Simulation summary

| crystal | symmetry | system | theory | cell volume per atom [Å3/atom] | experimental value |
|---|---|---|---|---|---|
| La2Rh3Al5 | Ibam | - | r2SCAN | 19.1 | - |
| FeB2O4 | P-1 | - | r2SCAN+U | 8.1 | - |
| Mg₂Sc₂Ti₂O₉ | #165 | - | r2SCAN+U+rVV10 | 10.7 | - |
| SrCo₆O₁₁ | #194 | - | r2SCAN | 9.3 | - |
| Ba₃Fe₂WO₉ | #194 | - | r2SCAN | 13.5 | - |
| PbZn₁₁Mo₁₂O₄₈ | #5 | - | r2SCANh | 11.1 | - |
| V₃Si₂O₈ | #64 | - | HSE06 | 10.1 | - |
| potassium chromium trifluoride (KCrF₃) | #140 | - | r2SCAN+U | 14.7 | volume = 14.69 Å³/atom (diffraction) |
| CdAsP | Pna21 | - | HSE06 | 25.4 | - |
| La₆Sn₃O₂ | #139 | - | r2SCAN | 29.3 | - |
| MgZn₇Si₈Sb₄As₁₂ | #1 | - | r2SCANh | 23.0 | - |
| scheelite holmium orthovanadate | - | - | r2SCAN | 11.6 | HoVO4 (I41/amd): volume = 13.30 Å³/atom (diffraction) |
| Zr₇Ta₈MoC₁₆ | #2 | - | r2SCAN | 11.8 | - |
| L10 VIr | - | without spin polarization | r2SCAN | 13.6 | VIr (P4/mmm): volume = 14.00 Å³/atom (diffraction) |
| AgCu₇Ga₈O₁₆ | #12 | - | r2SCANh | 10.9 | - |
| CsGaS₂-mC16 | - | - | r2SCAN+rVV10 | 30.2 | volume = 30.83 Å³/atom (diffraction) |